CuInS2 [P1] | MACE-MPA-0 (machine-learned potential) | formation energy per atom -0.46 eV atom⁻¹; vs lab value: CuInS2 (I-42d): formation enthalpy -222 kJ/mol, or -0.574 eV per atom (give or take 0.034, from 902 to 1,110 K, by Knudsen-cell mass spectrometry)
orthorhombic ScGa₂Al₄P₇ [Imm2] | DFT (PBEsol) | formation energy per atom -0.55 eV atom⁻¹
tetragonal RhNi₃Al₄ [P4/mmm] | rVV10 | formation energy per atom -0.73 eV atom⁻¹
cubic NbO₂ (niobium dioxide) [Pa3̄] | DFT-LDA (remark: doubtful: it includes the strain energy of another functional's geometry) | formation energy per atom -2.72 eV atom⁻¹; vs lab value: NbO2 (I41/a): formation enthalpy -796.2 kJ/mol (298 K)
MgBePbGeAs4 [C2] | DFT (r2SCAN) | formation energy per atom -0.21 eV atom⁻¹
tetragonal Zn₃S₂Se [P4̄m2] | DFT (r2SCAN) | formation energy per atom -0.93 eV atom⁻¹
orthorhombic TaNiSi [Pnma] | PET-OMat-S (machine-learned potential) | formation energy per atom -0.69 eV atom⁻¹
CdTi2C [R-3m] | MS0 (remark: doubtful: it includes the strain energy of another functional's geometry) | formation energy per atom -0.60 eV atom⁻¹
Hg2Zn3S2Se3 [Imm2] | DFT (PBEsol) | formation energy per atom -0.50 eV atom⁻¹
cubic TiNi₅ [F4̄3m] | DFT (PBEsol) | formation energy per atom -0.24 eV atom⁻¹
tetragonal Ir₂PtNi [I4̄m2] | RPA@r²SCAN | formation energy per atom 0.00 eV atom⁻¹
CrHfTaC3 [Imm2] | mBEEF (remark: doubtful: it includes the strain energy of another functional's geometry) | formation energy per atom -0.48 eV atom⁻¹
tetragonal Pb₂HfNbO₆ [P4/mmm] | DFT (PBEsol) | formation energy per atom -2.28 eV atom⁻¹
Sn2GeSi5 [P1] | PET-MAD-S 1.6 (machine-learned potential) | formation energy per atom 0.13 eV atom⁻¹
stannite Cu2MnSnS4 [I-42m] | DFT (PBEsol) | formation energy per atom -0.41 eV atom⁻¹
monoclinic Ni₄In₂SnSb [Pm] | DFT (PBEsol) | formation energy per atom -0.19 eV atom⁻¹
monoclinic Ni₃Te₄ [C2/m] | DFT (PBEsol) | formation energy per atom -0.25 eV atom⁻¹
YNiCu [Pmma] | hybrid DFT (HSE06) | formation energy per atom -0.31 eV atom⁻¹
Ag3PTe2S2 [Pc] | MS-B86bl (remark: doubtful: it includes the strain energy of another functional's geometry) | formation energy per atom -0.02 eV atom⁻¹
CoPt3 [P4/nmm] | hybrid DFT (HSE06) (remark: doubtful: it relaxed to a cell whose proportions differ from the given one's by over 8%) | formation energy per atom -0.14 eV atom⁻¹
CoN [P63mc] | WC (remark: doubtful: it includes the strain energy of another functional's geometry) | formation energy per atom 0.07 eV atom⁻¹
monoclinic TaCu₅Au₄ [C2/m] | DFT (PBEsol) | formation energy per atom -0.02 eV atom⁻¹
cubic RbKHgTe [F4̄3m] | PET-MAD-S 1.6 (machine-learned potential) | formation energy per atom -0.90 eV atom⁻¹
monoclinic Na₂HfCl₄Br₂ [C2/m] | DFT (r2SCAN) | formation energy per atom -1.98 eV atom⁻¹